First-principles data

compound & space group & case & method & remark & result & experimental value \\
\hline
gallium selenide & - & 2D slab, -0.8% in-plane biaxial strain & DFT (LDA) & - & electron affinity 3.79 eV & - \\
monoclinic yttrium chloride & #12 & 2D slab, 2 ML & r²SCAN+D3(BJ) & doubtful & hole mass (harmonic mean over directions) 4.676 m_e & - \\
orthorhombic Fe2PtPd & #47 & - & revPBE & - & computed band gap 0.00 eV & - \\
cubic Mg3Pt2Al & #227 & neutral Al vacancy, 24-atom supercell, referenced to the pure elements & PET-OMat-S (machine-learned potential) & - & defect formation energy 2.30 eV & - \\
bcc iron & - & (111) slab, film 4.9 angstroms in thickness & DFT (PBEsol) & doubtful: it includes the strain energy of another functional's geometry & surface energy 3.37 J/m² & Fe (Im-3m): mean surface energy = 1.95 J/m² (in ultra high vacuum or helium) \\
rhombohedral In3Ga2P3As2 & #160 & (11-20) slab, film 6.1 angstroms in thickness & PBE+D3 & doubtful: it includes the strain energy of another functional's geometry & surface energy 0.74 J/m² & - \\
orthorhombic NbMn & #65 & - & PET-OMat-S (machine-learned potential) & - & bulk modulus 155 GPa & - \\
Ta2PdSe6 & C2/m & sheet, 2 layers & PBE+D3(BJ) & - & density of states within about 0.2 eV of the Fermi level 0.155 states/eV per atom & - \\
monoclinic GeSi2O6 & #5 & Al incorporated on the Si sublattice, with 25% aluminum & DFT (PBE) & - & lattice constant a 8.857 Å; lattice constant b 5.118 Å; lattice constant c 5.751 Å; mean distance from the doped site to its 4 nearest neighbours 1.759 Å; change in volume per atom 5.972 % & - \\
rhombohedral Al2PAs & #160 & (11-20) slab, film 4.0 angstroms in thickness & SevenNet-l3i5 (machine-learned potential) & - & surface energy 0.65 J/m² & - \\
ferroelectric LiNbO3 & R3c & (11-20) surface, 10.4 Å film & MACE-MPA-0+D3(BJ) (machine-learned potential) & - & surface energy 1.30 J/m² & - \\
O3-type sodium chromium disulfide & #166 & (11-20) slab, film 3.5 angstroms in thickness & DFT (PBEsol) & - & largest spin moment on one atom 2.512 μB & - \\
wurtzite aluminum phosphide & #186 & (10-10) slab, film 10.0 angstroms in thickness & PBE+D3(BJ) & doubtful: it includes the strain energy of another functional's geometry & surface energy 1.08 J/m² & - \\
monoclinic Mg4Se3Te & #8 & (010) slab, film 8.6 angstroms in thickness & DFT (PBEsol) & - & mean distance to the nearest neighbour 2.548 Å; distance between the film's outermost nuclei 7.328 Å; shortest distance between two atoms 2.498 Å & - \\
trigonal AlGa2As3 & #156 & (11-20) slab, film 10.0 angstroms in thickness & r²SCAN+D3(BJ) & - & electron affinity 4.23 eV & - \\
rock-salt SnAs & Fm-3m & - & DFT (PBEsol) & - & lattice constant a 5.714 Å & a = 5.716 Å (B1) \\
cadmium telluride & - & (110) slab, film 4.7 angstroms in thickness & HSE06@PBE & - & electron affinity 3.21 eV & CdTe (F-43m): electron affinity = 4.28 eV \\
trigonal WMoN2 & #156 & O incorporated on the N sublattice (site 4 of 4), 1 of 16 replaced & r²SCAN+rVV10 & - & density of states within about 0.4 eV of the Fermi level 0.391 states/eV per atom & - \\
CaGa & Cmcm & (100) surface, 7.9 Å film & vdW-DF-cx & doubtful: it includes the strain energy of another functional's geometry & surface energy 0.99 J/m² & - \\
orthorhombic zirconium nitride bromide & #59 & 2D slab, 1 ML & DFT (LDA) & - & ionization potential 6.65 eV & - \\
monoclinic AlGaO3 & C2/m & (100) surface, 20.9 Å film & revPBE & doubtful: it includes the strain energy of another functional's geometry & surface energy 0.66 J/m² & - \\
orthorhombic Co4HfZrSiGe3 & #38 & - & MACE-MPA-0 (machine-learned potential) & - & shear modulus (Hill average) 73.66 GPa; Young's modulus (Hill average) 193.1 GPa; highest zone-centre vibration of the computed cell 399.8 cm⁻¹; energy of mixing from Co4HfZrSi4 and Co4HfZrGe4 in the Cmmm structure 0.749 meV/atom & - \\
wurtzite indium antimonide & - & - & MACE-MPA-0 (machine-learned potential) & - & volume 36.1 Å³ per atom & InSb (F-43m): volume = 33.98 Å³/atom (diffraction) \\
bcc indium & - & (111) slab, film 8.8 angstroms in thickness & DFT (PBE) & - & work function 3.83 eV & In (I4/mmm): work function = 4.2 eV \\